Task: estimate the r2SCAN result for cubic Ba2IrPtSe6 (Fm-3m) (at 4 GPa).
Answer: a-axis lattice constant 9.932 Å, density ρ 7.699 g/cm3, average nearest-neighbor distance 2.684 Å, min. Pt–1NN distance 2.491 Å, maximum first-shell Pt–neighbour separation r_max 2.491 Å and ΔV/V_0 -4.819 %

Q: What does rev-vdW-DF2 give for trigonal HfO8W2 (P-3m1)?
A: The a-axis lattice constant is 5.909 Å, the c lattice constant is 5.892 Å, the density ρ is 6.283 g/cm3, the average nearest-neighbor distance is 1.810 Å, the min. O–1NN distance is 1.744 Å and the maximum first-shell O–neighbour separation r_max is 1.812 Å.

Task: estimate the PBEsol result for rhombohedral CNNaO (R3m) (at 12 GPa).
Answer: a-axis lattice constant 3.166 Å, c lattice constant 15.10 Å, density ρ 2.470 g/cm3, average nearest-neighbor distance 1.457 Å, min. C–1NN distance 1.180 Å and maximum first-shell C–neighbour separation r_max 1.222 Å
Experimentally, CNNaO (F5_1 type, R3m) at ambient pressure has a density of 1.937 g/cm³. Experimentally, CNNaO (R3m) at ambient pressure has a = 3.576, c = 15.1 Å.

Q: What does r2SCAN give for Pd6MnNiS8 (P2/m) (+1% uniaxial strain along [100])?
A: The a-axis lattice constant is 6.450 Å, the cell parameter along the b axis is 6.593 Å, the c lattice constant is 6.498 Å, the density ρ is 6.065 g/cm3, the average nearest-neighbor distance is 2.308 Å and the min. Ni–1NN distance is 2.210 Å.

Task: estimate the r2SCAN+D3(BJ) result for C4N5S3 (P-1) (at 3 GPa).
Answer: a-axis lattice constant 3.965 Å, cell parameter along the b axis 8.116 Å, c lattice constant 9.547 Å, density ρ 2.471 g/cm3, average nearest-neighbor distance 1.425 Å and min. S–1NN distance 1.615 Å
Experiment gives C4N5S3 (P-1) a = 4.446, b = 8.407, c = 9.671 Å (single crystal, 293 K, single-crystal X-ray diffraction, on the paper's own axes).

Task: estimate the PBEsol result for Rh4NiCu5 (P3m1) (-1% biaxial strain in the (0001) plane).
Answer: a-axis lattice constant 2.581 Å, c lattice constant 21.16 Å, density ρ 10.72 g/cm3, average nearest-neighbor distance 2.540 Å, min. Rh–1NN distance 2.541 Å and maximum first-shell Rh–neighbour separation r_max 2.661 Å

Task: estimate the PBEsol result for hexagonal AlInO3 (P6_3/mmc).
Answer: a-axis lattice constant 3.256 Å, c lattice constant 11.91 Å, density ρ 5.767 g/cm3 and average nearest-neighbor distance 1.940 Å

Q: What does HSE06 give for HfSiO4 (I41/amd) (-0.5% uniaxial strain along [001])?
A: The a-axis lattice constant is 6.570 Å, the c lattice constant is 5.917 Å, the density ρ is 7.038 g/cm3, the average nearest-neighbor distance is 1.702 Å, the maximum first-shell Hf–neighbour separation r_max is 2.241 Å and the average lateral strain is 0.151 %.
Experiment gives HfSiO4 (zircon-type tetragonal, I41/amd) a = 6.572, c = 5.963 Å (earlier structure determination). Experiment gives unstrained HfSiO4 (zircon type (hafnon), I41/amd) a density of 6.97 g/cm³ (synthetic).

Task: estimate the PBEsol result for tetragonal Fe5ScTa4 (P4/mmm).
Answer: a-axis lattice constant 3.026 Å, c lattice constant 15.26 Å, density ρ 12.46 g/cm3 and average nearest-neighbor distance 2.605 Å

Task: estimate the r2SCAN result for trigonal MgPbS2 (P3m1) (at 2 GPa).
Answer: a-axis lattice constant 4.013 Å, c lattice constant 7.722 Å, density ρ 4.558 g/cm3, average nearest-neighbor distance 2.512 Å and mean distance d_avg of the 4 nearest atoms from the Mg site 2.434 Å

Task: estimate the r2SCAN result for Ti2NbVSi4 (Pmmm) (-4.5% biaxial strain in the (010) plane).
Answer: a-axis lattice constant 3.359 Å, cell parameter along the b axis 4.559 Å, c lattice constant 7.129 Å, density ρ 5.354 g/cm3, average nearest-neighbor distance 2.428 Å and min. Si–1NN distance 2.405 Å

Q: What does r2SCAN give for Nb2AlN (P63/mmc)?
A: The a-axis lattice constant is 2.986 Å, the c lattice constant is 14.45 Å, the density ρ is 6.753 g/cm3, the average nearest-neighbor distance is 2.356 Å, the min. N–1NN distance is 2.196 Å and the maximum first-shell N–neighbour separation r_max is 2.196 Å.

Q: What does PBEsol give for tetragonal Fe2P2U (P4/nmm) ((001) biaxial strain, ε = +1%)?
A: The a-axis lattice constant is 3.900 Å, the c lattice constant is 8.738 Å, the density ρ is 10.29 g/cm3, the average nearest-neighbor distance is 2.349 Å, the min. U–1NN distance is 2.913 Å and the maximum first-shell U–neighbour separation r_max is 3.373 Å.

Q: What does r2SCAN+D3(BJ) give for trigonal S2Se5TeZr4 (P3m1) ((0001) biaxial strain, ε = -0.75%)?
A: The a-axis lattice constant is 3.748 Å, the c lattice constant is 24.79 Å, the density ρ is 5.239 g/cm3, the average nearest-neighbor distance is 2.658 Å, the min. Se–1NN distance is 2.653 Å and the maximum first-shell Se–neighbour separation r_max is 2.698 Å.

Task: estimate the r2SCAN result for ScZr2Au3Al3 (Amm2) (+2% biaxial strain in the (001) plane).
Answer: a-axis lattice constant 4.197 Å, cell parameter along the b axis 12.01 Å, c lattice constant 6.745 Å, density ρ 8.785 g/cm3, average nearest-neighbor distance 2.704 Å and min. Zr–1NN distance 2.894 Å

Q: What does PBEsol give for NaCl-type LaS?
A: The a-axis lattice constant is 5.804 Å, the density ρ is 5.809 g/cm3 and the average nearest-neighbor distance is 2.902 Å.
In experiments on it, a = 5.855 Å and the density is 5.75 g/cm³ (cubic).

Task: estimate the PBEsol result for VFe3 (Pm-3m) (remark: doubtful).
Answer: a-axis lattice constant 3.501 Å, density ρ 8.452 g/cm3 and average nearest-neighbor distance 2.476 Å

Q: What does r2SCAN give for monoclinic As2Nb (C2/m) ((100) biaxial strain, ε = -1%)?
A: The a-axis lattice constant is 9.379 Å, the cell parameter along the b axis is 3.381 Å, the c lattice constant is 7.758 Å, the density ρ is 7.495 g/cm3, the average nearest-neighbor distance is 2.604 Å and the min. As–1NN distance is 2.447 Å.
When As2Nb (C2/m) is measured, a = 9.354, b = 3.381, c = 7.799 Å (on the paper's own axes). When unstrained As2Nb (monoclinic, C2/m) is measured, the density is 7.41 g/cm³.

Q: What does HSE06 give for tetragonal Na2O4RbRe (I-4)?
A: The a-axis lattice constant is 5.755 Å, the c lattice constant is 8.228 Å, the density ρ is 4.651 g/cm3 and the average nearest-neighbor distance is 2.088 Å.

Q: What does r2SCAN give for tetragonal Mo2Si2V (P4/mbm) ((001) biaxial strain, ε = -1.2%)?
A: The a-axis lattice constant is 6.379 Å, the c lattice constant is 3.373 Å, the density ρ is 7.235 g/cm3, the average nearest-neighbor distance is 2.451 Å, the min. V–1NN distance is 2.487 Å and the maximum first-shell V–neighbour separation r_max is 2.487 Å.

Task: estimate the r2SCAN result for monoclinic LaO6Sr2W (C2/m) ((001) biaxial strain, ε = -0.5%).
Answer: a-axis lattice constant 10.08 Å, cell parameter along the b axis 5.915 Å, c lattice constant 6.035 Å, density ρ 6.590 g/cm3, average nearest-neighbor distance 2.130 Å and min. W–1NN distance 1.969 Å

Q: What does r2SCAN+D3(BJ) give for HfVPt2Se8 (P2/m) (no spin)?
A: The a-axis lattice constant is 6.196 Å, the cell parameter along the b axis is 3.657 Å, the c lattice constant is 11.80 Å, the density ρ is 7.774 g/cm3 and the average nearest-neighbor distance is 2.525 Å.

Task: estimate the r2SCAN+D3(BJ) result for orthorhombic CdO2Sn (Pmm2) (at 4 GPa).
Answer: a-axis lattice constant 3.773 Å, cell parameter along the b axis 11.01 Å, c lattice constant 4.511 Å, density ρ 6.995 g/cm3, average nearest-neighbor distance 2.140 Å and min. O–1NN distance 2.119 Å

Task: estimate the r2SCAN result for monoclinic Ni3S (C2/m) (at 15 GPa).
Answer: a-axis lattice constant 7.731 Å, cell parameter along the b axis 3.395 Å, c lattice constant 6.757 Å, density ρ 7.989 g/cm3, average nearest-neighbor distance 2.161 Å and min. Ni–1NN distance 2.135 Å

Q: What does r2SCAN give for PtS (P42/m)?
A: The a-axis lattice constant is 6.451 Å, the c lattice constant is 6.617 Å, the density ρ is 10.96 g/cm3 and the average nearest-neighbor distance is 2.325 Å.
Experimentally, PtS (cooperite, tetragonal, P42/mmc) has a density of 10.04 g/cm³.

Q: What does HSE06 give for monoclinic Al4In2PSb5 (Cm) ((001) biaxial strain, ε = -1.2%)?
A: The a-axis lattice constant is 22.40 Å, the cell parameter along the b axis is 4.322 Å, the c lattice constant is 7.618 Å, the density ρ is 4.660 g/cm3, the average nearest-neighbor distance is 2.586 Å and the min. P–1NN distance is 2.377 Å.

Q: What does PBEsol give for tetragonal BrLaO2Sn (I4mm)?
A: The a-axis lattice constant is 4.018 Å, the c lattice constant is 12.24 Å, the density ρ is 6.212 g/cm3 and the average nearest-neighbor distance is 2.486 Å.

Q: What does r2SCAN give for Ca3In2O6 (I4/mmm) (at 12 GPa)?
A: The a-axis lattice constant is 3.968 Å, the c lattice constant is 18.67 Å, the density ρ is 5.038 g/cm3, the average nearest-neighbor distance is 2.074 Å, the min. O–1NN distance is 2.017 Å and the maximum first-shell O–neighbour separation r_max is 2.102 Å.

Task: estimate the r2SCAN+D3(BJ) result for orthorhombic C2N2Se3 (Pnma).
Answer: a-axis lattice constant 9.925 Å, cell parameter along the b axis 13.38 Å, c lattice constant 4.439 Å, density ρ 3.255 g/cm3, average nearest-neighbor distance 1.524 Å and min. Se–1NN distance 1.835 Å
As measured, it has a = 10.054, b = 13.332, c = 4.454 Å (125 K, diffraction, on the paper's own axes).

Q: What does HSE06 give for tetragonal Cs2H5In (P4/mmm) (+1% uniaxial strain parallel to [110])?
A: The a-axis lattice constant is 6.585 Å, the c lattice constant is 4.127 Å, the density ρ is 3.579 g/cm3, the average nearest-neighbor distance is 2.240 Å, the min. In–1NN distance is 1.920 Å and the maximum first-shell In–neighbour separation r_max is 2.063 Å.

Q: What does HSE06 give for cubic BaHgNaSb (F-43m)?
A: The a-axis lattice constant is 8.068 Å, the density ρ is 6.105 g/cm3 and the average nearest-neighbor distance is 3.493 Å.

Q: What does r2SCAN give for trigonal AlRe8Ti3 (P3m1)?
A: The a-axis lattice constant is 5.148 Å, the c lattice constant is 8.375 Å, the density ρ is 14.34 g/cm3, the average nearest-neighbor distance is 2.661 Å, the min. Al–1NN distance is 2.990 Å and the maximum first-shell Al–neighbour separation r_max is 3.147 Å.